Calculated properties

rhombohedral scandium magnesium oxide Sc2MgO4 [R3m, #160], under an applied pressure of 5 GPa by DFT (PBEsol) => volume per atom 11.7 A^3/atom
monoclinic scandium aluminum gallium nitride Sc4AlGaN6 [C2/m, #12], +0.8% (001) biaxial strain by PET-OMat-S (machine-learned potential) => volume per atom 10.9 A^3/atom
Ni3Sn2Bi2 [C2/m], -3% biaxial strain in the (010) plane by PET-OMat-S (machine-learned potential) => volume per atom 19.1 A^3/atom
orthorhombic stannous oxide [Pmn2_1, #31] by optB86b-vdW => volume per atom 18.4 A^3/atom [experiment: SnO (P4/nmm): volume = 17.46 Å³/atom (diffraction)]
tetragonal potassium sodium manganese fluoride K2NaMnF6 [I4/mmm, #139] by MACE-MPA-0 (machine-learned potential) => volume per atom 15.5 A^3/atom
monoclinic zirconium titanium tantalum silicide Zr2TiTaSi8 [P2, #3] by DFT (PBEsol) => volume per atom 15.1 A^3/atom
hexagonal tin phosphide Sn3P4 [P6_3/m, #176] by PET-MAD-S 1.6 (machine-learned potential) => volume per atom 29.7 A^3/atom
trigonal gallium aluminum arsenide GaAl2As3 [P3m1, #156] by DFT (PBE) => volume per atom 23.7 A^3/atom
LaCeO3 [P3m1], +2.4% biaxial strain in the (0001) plane by DFT (PBEsol) => volume per atom 15.7 A^3/atom
tetragonal LaYPt4Ga4 intermetallic [P4mm, #99], under an applied pressure of 8 GPa by r2SCAN meta-GGA => volume per atom 17.9 A^3/atom
monoclinic Ge3C2 [Cm, #8], +1.5% (001) biaxial strain by DFT (PBE) => volume per atom 14.4 A^3/atom
orthorhombic lithium iron zirconium oxide LiFeZr2O6 [Amm2, #38] by PET-OMat-S (machine-learned potential) (remark: not the ground state) => volume per atom 14.3 A^3/atom
tetragonal Cd7Sn intermetallic [P4/mmm, #123] by DFT-LDA => volume per atom 20.6 A^3/atom
orthorhombic HgBe2SeTe2 [Imm2, #44] by DFT (PBEsol) => volume per atom 24.0 A^3/atom
tetragonal TiVZn6 intermetallic [P4/mmm, #123], under uniaxial strain of +1.5% in the [110] direction by DFT (PBE) => volume per atom 14.6 A^3/atom
rhombohedral Zr2CN [R-3m, #166], -1% (0001) biaxial strain by PET-MAD-S 1.6 (machine-learned potential) => volume per atom 12.4 A^3/atom
delta-MoN [P63mc], -0.75% biaxial strain in the (0001) plane by DFT (PBEsol) => volume per atom 9.7 A^3/atom [experiment: unstrained MoN (P63mc): volume = 10.01 Å³/atom (diffraction)]
hexagonal MoRu intermetallic [P-6m2, #187], +1.2% (0001) biaxial strain by DFT (PBE) => volume per atom 15.0 A^3/atom
orthorhombic TiNbCu2 intermetallic [Pmm2, #25] by DFT (PBE) => volume per atom 14.9 A^3/atom
rhombohedral chromium molybdenum carbide CrMoC2 [R-3m, #166], -1% (0001) biaxial strain by DFT (PBE) => volume per atom 9.5 A^3/atom
monoclinic SnCSi [C2/m, #12] by DFT (PBEsol) => volume per atom 17.0 A^3/atom
cubic silver(I) metaphosphate [Fd-3m, #227] by r2SCAN meta-GGA => volume per atom 9.7 A^3/atom [experiment: AgPO3 (P21/c): volume = 13.24 Å³/atom (293 K, diffraction)]
monoclinic WMoS2Se2 [Pm, #6], +3% (001) biaxial strain by MACE-MPA-0+D3(BJ) (machine-learned potential) => volume per atom 19.7 A^3/atom
monoclinic yttrium scandium aluminum nitride Y4Sc3AlN8 [P2/m, #10] by DFT (PBEsol) => volume per atom 12.4 A^3/atom